Calculated properties

When MgCa$_4$Te$_3$S$_2$ in Imm2 is calculated with optB88-vdW, the volume per atom is 28 A^3/atom.

When a Be-on-Mg substitution in post-perovskite MgGeO$_3$ in Cmcm (site fraction 1/6) is calculated with DFT-r2SCAN, the lattice constant a is 2.794 angstrom, the cell parameter along the b axis is 9.371 angstrom, the unit-cell parameter c is 7.018 angstrom, the doped-site bond distance d$_{avg}$, averaged over the 8 nearest neighbours is 2.200 angstrom and the ΔV/V (per-atom volumes) is 0.994 %.

We ran DFT-PBEsol on Ti8NiIrCo2 in I4/mmm and found that its magnetic moment per atom is 0.0 μB/atom.

Experimentally, TlO3Cl (R3m) has a = 6.092, c = 8.098 Å (298 K, X-ray powder diffraction) and a density of 5.5 g/cm³ (trigonal). When TlO$_3$Cl in R3m is calculated with DFT-r2SCAN, the lattice constant a is 6.036 angstrom, the unit-cell parameter c is 8.030 angstrom, the D$_{calc}$ is 5.659 g/cm^3, the mean distance to the closest neighbouring atom is 1.793 angstrom and the minimum distance between any two atoms is 1.496 angstrom.

When Pd$_3$MgP in P$\bar{1}$ is calculated with DFT-r2SCAN, the lattice constant a is 3.943 angstrom, the cell parameter along the b axis is 5.833 angstrom and the unit-cell parameter c is 6.913 angstrom.

When Al$_4$Ir$_5$W in P4/mmm is calculated with MACE-MPA-0 (machine-learned potential), the formation energy per atom is -0.8 eV per atom.

When MgSc7Rh2Ag6 in I4mm is calculated with DFT-PBEsol, the volume per atom is 18 A^3/atom.

When a neutral vacant Si site in ordered Sn$_{0.25}$Ge$_{0.625}$Si$_{0.125}$ in Cm (32-atom supercell) is calculated with HISS, the average DOS within approximately ±0.4 eV of the Fermi level is 0.140 states/eV per atom.